First-principles data

Crystal	Space group	Method	Volume [Å³/atom]	observed
cubic PaScTc$_2$	Fm$\bar{3}$m	r2SCAN	18	-
rhombohedral FeGa	R$\bar{3}$m	r2SCAN	13	volume = 13.33 Å³/atom (diffraction)
La6Mg22Al	Fm-3m	r2SCAN	26	-
monoclinic Pt$_5$S$_4$	P2$_1$/c	r2SCAN+rVV10	17	-
monoclinic Cd$_2$Si$_2$AsP$_3$	C2	r2SCAN+rVV10	22	-
orthorhombic Ge$_2$N$_3$H	Cmc2$_1$	r2SCAN+rVV10	11	-
ScIn23Al8P32	P-42m	r2SCANh	24	-
HfTi4N	C2/c	r2SCAN	16	-
orthorhombic IrSe$_2$	Pnma	r2SCAN	20	volume = 19.35 Å³/atom (diffraction)
cubic Y$_4$Ge$_3$	I$\bar{4}$3d	r2SCAN	25	-
PrBi7In8O24	P1	r2SCANh	14	-
monoclinic ordered Cd$_{0.5}$Zn$_{0.5}$Te	C2/m	r2SCAN	27	-